Calculated properties

At the PBEsol+SOC level, tetragonal ordered TaMo0.5W0.5Co4 in P-4m2, No. 115 shows an electronic density of states near the Fermi level (within about 0.4 eV) of 1.609 states/eV per atom.
At the DFT (r2SCAN) level, tetragonal Sr3Ga2S6 in I4/mmm, No. 139 shows a volume of 24.0 Å^3/atom.
According to hybrid DFT (HSE06), orthorhombic TiNb6Pb in Amm2, No. 38 (remark: doubtful: it includes the strain energy of another functional's geometry) has a formation energy per atom of 0.00 eV atom⁻¹.
At the rev-vdW-DF2 level, hexagonal Nb2MoSe4Te2 in P-6m2, No. 187 shows a computed energy band gap of 0.00 eV.
At the SCAN+rVV10 level, cubic NaBaTiBiO6 in F-43m, No. 216 (remark: doubtful) shows an orientationally averaged effective hole mass (harmonic average) of 1.320 m_e.
At the DFT (r2SCAN) level, orthorhombic ordered La2Y2Sn0.5Ge1.5S in Amm2, No. 38 shows an electronic density of states near the Fermi level (within about 0.4 eV) of 0.640 states/eV per atom.
At the hybrid DFT (HSE06) level, AgCr4MnSe8 in F-43m (-0.8% biaxial strain in the (001) plane) shows a largest on-site spin moment of 4.356 Bohr magnetons.
At the DFT (r2SCAN) level, Sr2Zn3Ga4Si in P-4m2 (-0.8% biaxial strain in the (001) plane) shows a half-trace of the in-plane stress tensor (compression negative) of -0.790 GPa.
At the PBEsol+DMFT level, D03 Mn3Ga in Fm-3m, No. 225 (remark: not the ground state) shows a long-time d-shell moment in the paramagnet (maximum over sites) of 3.031 Bohr magnetons and a maximum equal-time d-shell moment of 3.333 Bohr magnetons.
According to r²SCAN-L, rhombohedral AgHoO2 in R-3m, No. 166 (remark: not the ground state) has a net magnetization of 1.00 Bohr magnetons per atom.
According to TASK, PdNiGe2 in P21/m (-3.6% uniaxial strain along [001], other dimensions held) has an electronic density of states near the Fermi level (within about 0.2 eV) of 0.276 states/eV per atom.
At the DFT (LDA) level, rhombohedral SnZn4Te5 in R-3m, No. 166 (remark: doubtful: it includes the strain energy of another functional's geometry) shows a formation energy per atom of -0.13 eV atom⁻¹.
At the HSE06+D3(BJ) level, C16H11ClO in P1 (+0.75% uniaxial strain along [010]) shows a computed energy band gap of 3.07 eV.
At the hybrid DFT (HSE06) level, cubic ordered Mg0.5Zn0.5Co2S4 in F-43m, No. 216 ((111)-plane biaxial strain: -3%) shows a computed direct band gap of 2.232 eV, a total energy per atom referenced to zero strain of 21.71 meV atom⁻¹ and a half-trace of the in-plane stress tensor (compression negative) of -7.246 GPa.
At the GW (G0W0 from r²SCAN) level, hexagonal BaPdS3 in P63/mmc, No. 194 shows a computed direct band gap of 1.364 eV.
According to hybrid DFT (HSE06), orthorhombic HfZr2C2 in Immm, No. 71 has an electronic density of states near the Fermi level (within about 0.2 eV) of 0.358 states/eV per atom, an arithmetic mean of the Voigt and Reuss shear moduli of 123.2 GPa, a Hill Young's modulus EH of 299.7 GPa, a polycrystalline Poisson's ratio ν (Hill average) of 0.216, a polycrystalline longitudinal sound velocity of 6.386 km/s and an isotropic aggregate VS of 3.841 km/s.
According to MACE-MPA-0 (machine-learned potential), IrCo5Ni4 in P3m1 has an arithmetic mean of the Voigt and Reuss shear moduli of 93.84 GPa, a Hill Young's modulus EH of 245.6 GPa, a C11 of 375.4 GPa, a C12 of 173.4 GPa, a C13 of 118.0 GPa and a C33 of 362.9 GPa.
According to DFT (PBEsol), tetragonal Bi2O2Se in I4/mmm, No. 139 has a volume of 18.3 Å^3/atom. When it is measured, the volume is 18.49 Å³/atom (diffraction).
At the HSE06+D3 level, monoclinic ordered Al0.5Ga0.5S in Cm, No. 8 (using the AlGaSe2 cell parameters) shows a ⟨dNN⟩ of 2.351 Å and a ⟨d⟩ from the S site to its 3 NNs of 2.378 Å.
According to SevenNet-l3i5 (machine-learned potential), tetragonal ordered Zr0.5Ti0.5PdSi in P-4m2, No. 115 has a frequency of the lowest Γ-point optical mode (negative values denote imaginary frequencies) of 74.49 cm⁻¹.
According to DFT (r2SCAN), monoclinic Ca2RuIrO6 in C2/m, No. 12 (remark: doubtful: the run may have ended in a false, metastable or unconverged electronic or spin state) has a net magnetization of 0.19 Bohr magnetons per atom.
At the r²SCAN0+SOC level, monoclinic C6Br4O6Ru2 in C2/m, No. 12 (under +1.2% shear between [100] and [010]) shows a computed direct band gap of 4.499 eV.
According to r²SCAN+rVV10, orthorhombic Ti3V3MoCo in Fmmm, No. 69 has an electronic density of states near the Fermi level (within about 0.4 eV) of 1.127 states/eV per atom and a total-energy difference E − E(ordered R-3) of 11.06 meV atom⁻¹.
According to SevenNet-0 (machine-learned potential), rhombohedral Nb4W2AgCu in R-3m, No. 166 has a volume of 16.9 Å^3/atom.